PBE gives the (1 0 0) face of VTiO4 in Cmmm (9.8 Å thick layer) an electron work function of 5.92 eV. LDA gives a neutral Ge-site vacancy (V_Ge) (site 2 of 5) in Ge5Si in P63mc (36-atom host supercell, Ge-rich regime) (remark: doubtful) an E_f of 2.37 eV. LDA predicts that the (1 1 0) face of zinc-blende Si0.5Ge0.5 (H-terminated 7.9 Å slab) has a VBM depth below vacuum of 4.38 eV. WC gives the (1 1 0) face of delta-TiN (9.0 Å thick layer) (remark: doubtful: it includes the strain energy of another functional's geometry) a surface energy of 3.01 J/m^2. r2SCAN predicts that a neutral Si vacancy (next to 1 Ge, 1 Mo, 4 Si and 4 W) in WMoGeSi3 in P4mm (24-atom cell, from the pure elements) (remark: doubtful: it includes the strain energy of another functional's geometry) has an E_f of 2.66 eV. PBE gives a Sb atom occupying a Nb lattice site (Sb_Nb) in NbHfO4 in P-4m2 (site fraction 1/4) (remark: doubtful) a mean density of states in a window of roughly ±0.4 eV centred on E_F of 0.296 states/eV per atom. PBE gives a neutral N-site vacancy (V_N) in MoNbN2 in P-6m2 (36-atom supercell, elemental reference states) an E_f of 0.50 eV. vdW-DF-cx predicts that an isolated sheet of SnHfS4 in C2/m (thickness of 2 layers) has a VBM depth below vacuum of 6.45 eV. PBEsol gives Ta substituting for Hf in a sheet of HfZrS4 (25% Ta) an electron work function of 5.36 eV. GFN1-xTB (tight binding) predicts that a P atom occupying a Ge lattice site (P_Ge) (site 8 of 9) in ordered Ge0.9Si0.1 in R3m (dopant: P, 3.7%) has a calculated energy separation between the highest filled and lowest empty states of 0.000 eV. HSE06@PBE gives the (0 1 0) face of SnSi2 in Imm2 (H-terminated 6.1 Å slab) an electron affinity (EA) of 3.43 eV. PBEsol predicts that a Cu atom occupying a Si lattice site (Cu_Si) in NbSiAs in P4/nmm (site fraction 1/8) has a mean density of states in a window of roughly ±0.4 eV centred on E_F of 0.328 states/eV per atom. PBEsol gives a neutral N-site vacancy (V_N) (next to 2 Ti and 4 Zr) in ordered Zr0.5Ti0.5N in Pmmn (32 atoms per supercell) a mean density of states in a window of roughly ±0.4 eV centred on E_F of 0.405 states/eV per atom. PBEsol predicts that the (1 1 1) face of fcc Cu (12.3 Å thick layer) has an electron work function of 5.02 eV. In experiments on it, the work function is 4.9 eV (fcc, (111) face, STM local work function spectroscopy). PBEsol gives the (11-20) surface of CdZnO2 in P3m1 (8.4 Å film) a calculated E_g^dir of 0.754 eV. SevenNet-0 (machine-learned potential) gives Mo2WTa3 in Amm2 an E_f of -0.20 eV per atom.